{"compound": "MnTaSe3", "space_group": "P21/m, monoclinic", "system": "under 2 GPa pressure", "method": "HSEsol", "largest spin moment on one atom [μB]": 4.068}
{"compound": "VSe", "space_group": "Cmcm, orthorhombic", "system": "under uniaxial strain of -1.5% in the [010] direction", "method": "GGA-PBEsol", "largest spin moment on one atom [μB]": 1.992, "energy relative to the unstrained cell [meV/atom]": 0.841, "uniaxial stress, positive in tension [GPa]": -0.958}
{"compound": "TiReS4", "space_group": "P-3m1, trigonal", "system": "under 4 GPa pressure", "method": "HSE", "largest spin moment on one atom [μB]": 0.810}
{"compound": "ScAgCu2F8", "space_group": "I-4", "system": "+2.4% biaxial strain in the (001) plane", "method": "r²SCAN+D3(BJ)-ATM", "largest spin moment on one atom [μB]": 0.767, "energy relative to the unstrained cell [meV/atom]": 6.928, "mean in-plane stress, positive in tension [GPa]": 3.839}
{"compound": "CrInTe4", "space_group": "P2/m, monoclinic", "system": "[010] axis strained by -4.5%, remaining dimensions unchanged", "method": "M06-SX", "largest spin moment on one atom [μB]": 3.301}
{"compound": "Cs2LiMnCl6", "space_group": "Fm-3m", "method": "PBEsol+SOC", "largest spin moment on one atom [μB]": 3.715, "largest orbital moment on one atom, in size [μB]": 0.001}
{"compound": "NaPuCO5", "space_group": "P63/mmc", "system": "+3.6% biaxial strain in the (11-20) plane", "method": "r²SCAN", "largest spin moment on one atom [μB]": 2.422, "energy relative to the unstrained cell [meV/atom]": 8.591, "mean in-plane stress, positive in tension [GPa]": 2.768}
{"compound": "Na2CoSnSe4", "space_group": "I-4, tetragonal", "method": "r²SCAN", "largest spin moment on one atom [μB]": 2.338}
{"compound": "MnGa2Se4", "space_group": "I-4, tetragonal", "system": "moments alternating up-down-up-down", "method": "SOGGA", "largest spin moment on one atom [μB]": 4.155, "energy relative to the parallel start [meV per Mn atom]": -12.56, "observed": "MnGa2Se4 (I-4): ordered moment 4.8 μB (for Mn, neutron powder diffraction at 4.2 and 3 K)"}
{"compound": "PuIn3", "space_group": "P4/mmm, tetragonal", "system": "ε_biax = +2.4% in the (001) plane, all other strains zero", "method": "GGA-PBEsol", "remark": "not the ground state; doubtful: the result may have an error that comes from the set-up or the analysis", "largest spin moment on one atom [μB]": 5.182}
{"compound": "KYNiCl6", "space_group": "P312, trigonal", "method": "LDA", "largest spin moment on one atom [μB]": 1.427}
{"compound": "A-Gd2O3", "method": "HSE", "largest spin moment on one atom [μB]": 6.844}